First-principles data

| Formula | Symmetry | System | Theory | Remark | Maximum zone-center phonon frequency (no LO-TO splitting) [1/cm] | experiment |
|---|---|---|---|---|---|---|
| ordered Ba0.5Sr0.5TiO3 | R3m, No. 160 | under biaxial strain of +2% in the (0001) plane | GGA-PBEsol | without LO-TO splitting | 769 | - |
| cubic Ag2O | - | under biaxial strain of +1.6% in the (110) plane | MACE-MPA-0+D3(BJ) (machine-learned potential) | without LO-TO splitting | 525 | unstrained Ag2O (Pn-3m): highest zone-centre phonon 540 cm⁻¹ (powder, 300 K, far-infrared absorption) |